DFT results

Task: estimate the GGA-PBE result for Li3Cr2Zn3 (space group P4mm) (+1% biaxial strain in the (001) plane).
Answer: lattice constant a 4.038 Å, lattice constant c 7.798 Å, density 4.192 g/cm³, mean distance to the nearest neighbour 2.728 Å, shortest distance from Zn to its first shell of neighbours 2.686 Å and longest distance from Zn to its first shell of neighbours 2.856 Å

Q: What does GGA-PBEsol give for HfZr2Ti2N5 (space group R-3m)?
A: The lattice constant a is 3.128 Å, the lattice constant c is 38.02 Å, the density is 8.143 g/cm³, the mean distance to the nearest neighbour is 2.187 Å, the shortest distance from Hf to its first shell of neighbours is 2.214 Å and the longest distance from Hf to its first shell of neighbours is 2.214 Å.

Task: estimate the GGA-PBE result for cubic SrSnO3 (space group Pm-3m) (-2% uniaxial strain along [111]).
Answer: lattice constant a 4.100 Å, density 6.133 g/cm³, mean distance to the nearest neighbour 2.215 Å, shortest distance from Sr to its first shell of neighbours 2.874 Å, longest distance from Sr to its first shell of neighbours 2.923 Å and mean transverse strain 0.534 %
Experiment gives unstrained SrSnO3 (orthorhombic, Pnma) a density of 6.56 g/cm³ (powder, X-ray density).

Task: estimate the r²SCAN result for Mg3CdZn2Se6 (space group P3m1).
Answer: lattice constant a 4.156 Å, lattice constant c 20.44 Å, density 4.289 g/cm³ and mean distance to the nearest neighbour 2.520 Å

Q: What does GGA-PBEsol give for CdSeO3 (space group Pnma) (+2.4% biaxial strain in the (010) plane)?
A: The lattice constant a is 6.419 Å, the lattice constant b is 7.835 Å, the lattice constant c is 5.441 Å, the density is 5.811 g/cm³, the mean distance to the nearest neighbour is 1.848 Å and the shortest distance from Se to its first shell of neighbours is 1.734 Å.
In experiments on CdSeO3 (Pnma), a = 6.277, b = 8.085, c = 5.294 Å (298 K, diffraction, on the paper's own axes).

Q: What does LDA give for Ti4CN3 (space group Pmmm) (-1% biaxial strain parallel to (010))?
A: The lattice constant a is 2.942 Å, the lattice constant b is 4.207 Å, the lattice constant c is 5.888 Å, the density is 5.594 g/cm³, the mean distance to the nearest neighbour is 2.077 Å and the shortest distance from C to its first shell of neighbours is 2.075 Å.

Q: What does GGA-PBEsol give for a sheet of ordered InTe0.5Se0.5?
A: The lattice constant a is 4.145 Å, the mean distance to the nearest neighbour is 2.734 Å, the height between the outermost atoms is 5.441 Å, the shortest distance from Te to its first shell of neighbours is 2.807 Å and the longest distance from Te to its first shell of neighbours is 2.807 Å.

Task: estimate the GGA-PBEsol result for Mg2AsO5 (space group Pnnm) (-2% strain applied along the [010] axis).
Answer: lattice constant a 8.262 Å, lattice constant b 8.221 Å, lattice constant c 6.176 Å, density 3.222 g/cm³, mean distance to the nearest neighbour 1.809 Å and shortest distance from As to its first shell of neighbours 1.711 Å